| Crystal | Symmetry | System | Method | Mean atomic volume [Å³/atom] | lab value |
|---|---|---|---|---|---|
| Cu2HgSnTe4 | Ama2 | - | BLYP | 33 | - |
| cubic Li2MoO4 | Fd-3m | - | PBEsol | 11 | Li2MoO4 (R-3): volume = 13.49 Å³/atom (150 K, diffraction) |
| PbMgSe2 | Pmc21 | - | MACE-MPA-0 (machine-learned potential) | 33 | - |
| rhombohedral In7P2As4Sb | R3m | pressurized to 4 GPa | N12 | 26 | - |
| tetragonal Pd12AuIn3 | P4/mmm | - | PET-OMat-S (machine-learned potential) | 16 | - |
| rhombohedral Sn3CdO4 | R-3m | - | PBEsol | 15 | - |
| monoclinic In5Ga3Te8 | Pm | biaxial ε_∥ = +1.5%, (001) plane | LDA | 28 | - |
| monoclinic Gd2Zn2Cu | C2/m | - | HSE06 | 22 | - |
| tetragonal LuPdSn2 | P4/nmm | - | PET-OMat-S (machine-learned potential) | 23 | - |
| orthorhombic Lu2NiIrAl4 | Amm2 | - | r2SCAN | 18 | - |
| P3Se4 | R-3m | - | rVV10 | 22 | - |
| orthorhombic WIr2Co | Amm2 | - | MACE-MPA-0 (machine-learned potential) | 14 | - |
| B2 PdCu | Pm-3m | - | MS1 | 13 | volume = 13.34 Å³/atom (diffraction) |
| monoclinic NbWSe5 | P21/m | - | rev-vdW-DF2 | 22 | - |
| monoclinic C16H6S6 | C2/c | pressurized to 1.5 GPa | r²SCAN+D3(BJ) | 12 | C16H6S6 (C2/c) at ambient pressure: volume = 12.73 Å³/atom (160 K, diffraction) |
| monoclinic Sb2AsS2 | C2/m | biaxial ε_∥ = +0.75%, (001) plane | HSE06+D3 | 24 | unstrained Sb2AsS2 (C2/m): volume = 24.04 Å³/atom (diffraction) |